HSE06 hybrid DFT predicts that MgB4 (magnesium tetraboride) (Pnma) ((100) plane strained biaxially by +2.4%, remaining dimensions unchanged) has a computed smallest valence-to-conduction band gap at the same k-point of 1.172 eV, a hole effective mass (harmonic mean over directions) of 0.319 mₑ, a strain-induced change in total energy of 13.45 meV atom⁻¹ and a mean in-plane stress σ∥ (positive = tensile) of 9.898 GPa.
DFT (PBEsol) predicts that KLiMnO2 (potassium lithium manganese oxide) (C2/m) (ferromagnetic (010) planes stacked antiferromagnetically) has a computed energy gap of 0.3 eV.
r2SCAN-L gives C1 S1 Sc2 (R-3m) an average DOS within approximately ±0.2 eV of the Fermi level of 0.039 states/eV per atom.
r2SCAN meta-GGA gives Cd7 Se3 Te4 (R3m) a hole effective mass (harmonic mean over directions) of 0.259 mₑ.
HSE06+D3(BJ) predicts that Se2 Sn1 Te2 Zr1 (P-3m1) (-1.5% isotropic strain within the (0001) plane) has an average DOS within approximately ±0.2 eV of the Fermi level of 0.192 states/eV per atom.
HSE06 hybrid DFT predicts that Cd1 Cu2 S2 Se2 Sn1 (P1) (P1 ordered phase, 67% dissimilar pairs) has a computed energy gap of 0.9 eV.
DFT (PBEsol) predicts that As1 Ga5 N2 Sb2 (I-4m2) has an atomic volume of 19 Å³/atom.
HSE06 hybrid DFT predicts that intermetallic UPt2In (I4/mmm) (+3% isotropic strain within the (001) plane) has a computed energy gap of 0.0 eV.
r2SCAN meta-GGA predicts that Nb5MoCo4 (P4/mmm) (-1% biaxial strain in the (001) plane) has a strain component in the direction normal to (001) of 0.931 %.
PET-OMat-S (machine-learned potential) gives MgNiGa (I4mm) an incompressibility of 80 GPa.
GAM predicts that Co2NiPd (P4/nmm) (remark: doubtful: it includes the strain energy of another functional's geometry) has a formation energy from the elements of 0.1 eV/atom.
HSE06 hybrid DFT gives NaAgI6 (sodium silver iodide) (P-1) a Debye temperature (elastic) of 78.35 K.
PET-OMAD-S (machine-learned potential) predicts that Mg7Se5Te2 (R3m) has a G_VRH of 11.84 GPa, a VRH Young's modulus of 32.46 GPa, an elastic stiffness constant C11 of 60.92 GPa, an elastic stiffness constant C12 of 35.05 GPa, an elastic stiffness constant C13 of 29.60 GPa and an elastic stiffness constant C33 of 67.30 GPa.
DFT-LDA gives NiAl2 (Fm-3m) an average DOS within approximately ±0.2 eV of the Fermi level of 0.417 states/eV per atom, an average Fermi velocity of 9.112 10⁵ m/s, a G_VRH of 57.71 GPa, a VRH Young's modulus of 150.8 GPa, an elastic stiffness constant C11 of 212.1 GPa and an elastic stiffness constant C12 of 89.21 GPa.
DFT-LDA gives Ge2 N2 O1 (Imm2) ((100) plane strained biaxially by +2%, remaining dimensions unchanged) a hole effective mass (harmonic mean over directions) of 1.379 mₑ, a strain-induced change in total energy of 6.455 meV atom⁻¹ and a mean in-plane stress σ∥ (positive = tensile) of 3.877 GPa.
r2SCAN+rVV10 gives intermetallic Pt4Ag3Sn (I4/mmm) an atomic volume of 16 Å³/atom.
PET-OMAD-S (machine-learned potential) gives HfTiGe (hafnium titanium germanide) (P4/nmm) (+3% isotropic strain within the (110) plane) a strain-induced change in total energy of 26.05 meV atom⁻¹ and a mean in-plane stress σ∥ (positive = tensile) of 7.680 GPa.
DFT (PBEsol) predicts that Be1 Se1 Te1 Zn1 (Pmm2) (-1% isotropic strain within the (010) plane) has a strain-induced change in total energy of 1.765 meV atom⁻¹ and a mean in-plane stress σ∥ (positive = tensile) of -1.289 GPa.
r2SCAN+D4 predicts that C6H4ClNO (P21) (1 GPa) has an electron effective mass m* of 5.30 mₑ.
vdW-DF3-opt2 predicts that C8H12O4 (P-1) has an atomic volume of 8 Å³/atom. In experiments on it, the volume is 8.54 Å³/atom (298 K, diffraction).
r2SCAN+D4 gives Ca3In2O6 (calcium indium oxide) (I4/mmm) (12 GPa) a computed energy gap of 1.7 eV.
rVV10 predicts that Se5 Sn1 Te3 W3 (P3m1) has an incompressibility of 37 GPa.
DFT (PBEsol) gives Al4 As1 In1 Sb4 (Imm2) a formation energy from the elements of -0.1 eV/atom.
HSE06 hybrid DFT predicts that Sr2CaRuO6 (strontium calcium ruthenium oxide) (I4/m) ((001) plane strained biaxially by -2.4%, remaining dimensions unchanged) has a maximum site-projected spin moment of 1.168 μB, a strain-induced change in total energy of 14.18 meV atom⁻¹ and a mean in-plane stress σ∥ (positive = tensile) of -7.447 GPa.
HSE06 hybrid DFT gives Mg3 Pb3 S2 Se4 (P-3m1) a computed energy gap of 0.9 eV.
rev-vdW-DF2 predicts that Cr2RhPt (Cmmm) (on the lattice of V2RhPt) has an average DOS within approximately ±0.2 eV of the Fermi level of 1.229 states/eV per atom, an average Fermi velocity of 3.033 10⁵ m/s, a spin polarisation of the electronic states near the Fermi level of 33.92 % and a maximum site-projected spin moment of 0.556 μB.
DFT (PBEsol) gives Al8 C1 N4 S2 Si1 (Amm2) (uniaxially strained by -3% along [100]) an atomic volume of 14 Å³/atom.
HSE06 hybrid DFT predicts that TiVB6 (Cm) has a computed energy gap of 0.0 eV.
DFT (PBEsol) predicts that P1 Sb1 Si1 Zn1 (I212121) has a hole effective mass (harmonic mean over directions) of 0.157 mₑ, a G_VRH of 39.43 GPa, a VRH Young's modulus of 99.67 GPa, a Poisson's ratio (Voigt–Reuss–Hill average) of 0.264 and a polycrystalline longitudinal sound velocity of 5.219 km/s.
BLYP gives BaZn2O3 (barium zinc oxide) (Immm) (lattice fixed to that of SrZn2O3) a computed energy gap of 1.9 eV.
r2SCAN meta-GGA gives AuYO2 (gold yttrium oxide) (R-3m) (remark: doubtful) an electron effective mass m* of 0.40 mₑ.
DFT (PBEsol) predicts that La4PdO7 (lanthanum palladium oxide) (C2/m) has an atomic volume of 15 Å³/atom. Experimentally, La4PdO7 (C2/m) has a volume of 15.51 Å³/atom (diffraction).